compound  symmetry  case  functional  remark  result  experiment
zircon-type BVO  -  -  GGA-PBEsol  -  theoretical density 6.297 g/cm^3; nearest-neighbor distance averaged over all atoms 1.825 Å; unit-cell edge length a 7.304 Å; c 6.405 Å; average distance from Bi to its 8 nearest neighbors 2.439 Å  density 6.25 g/cm³ (dreyerite, X-ray), a = 7.307, c = 6.466 Å
(10-10) IrNi2Zn3Zr3 surface  P-62m, no. 189  18.3 Å film  r²SCAN  -  work function 3.84 eV  -
CsF6HPt  C2, no. 5  Ga incorporated on the Pt sublattice, 1 in 4  GGA-PBEsol  -  total spin magnetic moment of the cell 1 Bohr magnetons; largest single-site spin moment (m_max) 0.173 Bohr magnetons  -
NiPd3Se6  R3, no. 146  S incorporated on the Se sublattice (site 1 of 2), 1 in 24  r²SCAN  -  unit-cell edge length a 6.385 Å; c 16.56 Å; average of the 4 shortest interatomic distances from the doping site 2.436 Å; volumetric strain based on volume per atom -0.582 %  -
Al2IrLa  R3m, no. 160  Co incorporated on the Ir sublattice, 1 in 16  r²SCAN  -  unit-cell edge length a 4.359 Å; c 15.99 Å; average of the 7 shortest interatomic distances from the doping site 2.547 Å; volumetric strain based on volume per atom -0.384 %  -
(100) HgP2 surface  Pna2_1, no. 33  4.9 Å film  HSE06+BSE  -  binding energy of the first direct exciton 0.658 eV; energy of the first bright exciton 1.442 eV  -
MoSe4Ta  Pmma, no. 51  two-dimensional structure, 4 layers  HISS  -  density of states within about 0.2 eV of the Fermi energy 0.369 states/eV per atom  -
(100) FePtRh2 surface  I-4m2, no. 119  3.8 Å film  PBEsol+SOC  doubtful: it includes the strain energy of another functional's geometry  surface formation energy 2.58 J m⁻²  -
Bi4Sb2SeTe8  -  neutral antisite Se on the Sb sublattice in a sheet, 30-atom cell, from the pure elements  r²SCAN  doubtful  E_form 1.20 eV  -
(110) Au5Hf surface  C2/m, no. 12  14.4 Å film  r²SCAN  -  nearest-neighbor distance averaged over all atoms 2.772 Å; vertical distance between the film's topmost and bottommost nuclei 13.11 Å; minimum atomic pair distance r_min 2.671 Å  -
Co2FeNi4  R3m, no. 160  Li incorporated on the Ni sublattice (next to 3 Co and 9 Ni), 6.25% Li  r²SCAN  -  density of states within about 0.4 eV of the Fermi energy 0.905 states/eV per atom; near-EF spin polarization -69.83 %; total spin magnetic moment of the cell 36.31 Bohr magnetons; largest single-site spin moment (m_max) 2.889 Bohr magnetons  -
AgInMgSe3  Cm, no. 8  -  GGA-PBEsol  -  polycrystalline shear modulus in the Voigt-Reuss-Hill approximation 13.62 GPa; modulus of elasticity (Hill average) 37.52 GPa; VRH Poisson's ratio 0.377; longitudinal wave velocity of the polycrystalline aggregate 3.727 km/s; shear sound speed (polycrystalline) 1.656 km/s  -
NiAg8  I4/mmm  (110) surface, 6.0 Å film  r²SCAN  -  surface formation energy 1.01 J m⁻²  -
Cu2CdSiS2Te2  Fmm2  (110) surface, 5.8 Å film  HSE06  -  valence band maximum below the vacuum level 6.29 eV  -
Al4Pd5Pt7  Amm2, no. 38  -  PET-OMat-S (machine-learned potential)  -  mean atomic volume 15.0 Å3/atom  -
AsP3Rh4Ti4  P-43m, no. 215  -  GGA-PBEsol  -  formation energy per atom -0.99 eV/atom  -
MnO6V2Zr  R3, no. 146  neutral antisite Mn on the Zr sublattice, 40-atom cell  r²SCAN  -  mean outward displacement of first-shell atoms from the defect site 0.059 Å; greatest distance moved by any host atom 0.141 Å  -
NaAgCdSe2  P3m1  (11-20) surface, 6.5 Å film  GGA-PBEsol  -  electron affinity χ 3.75 eV  -
CrMoCN  P3m1  (11-20) surface, 7.0 Å film  BEEF-vdW  doubtful: it includes the strain energy of another functional's geometry  surface formation energy 2.85 J m⁻²  -
PtTe  R-3m, no. 166  Mg incorporated on the Pt sublattice, 12.5% Mg  r2SCAN+SOC  -  density of states within about 0.4 eV of the Fermi energy 0.476 states/eV per atom  -
MoTe8Ti2Zr  P2/m, no. 10  -  HISS  not the ground state  total magnetic moment per atom 0.23 μB/atom  -
Ir3Pt  I4/mmm, no. 139  Ni incorporated on the Pt sublattice, 1 in 8  HISS  -  density of states within about 0.4 eV of the Fermi energy 0.694 states/eV per atom  -
Ti2CF2  -  neutral F vacancy in a sheet, 45-atom cell, from the pure elements  GGA-PBEsol  -  E_form 5.43 eV  -
Co4MnPd  P2/m, no. 10  -  GGA-PBEsol  -  density of states within about 0.2 eV of the Fermi energy 0.898 states/eV per atom; near-EF spin polarization -41.59 %; polycrystalline shear modulus in the Voigt-Reuss-Hill approximation 90.74 GPa; modulus of elasticity (Hill average) 235.3 GPa; largest single-site spin moment (m_max) 2.986 Bohr magnetons; VRH Poisson's ratio 0.297  -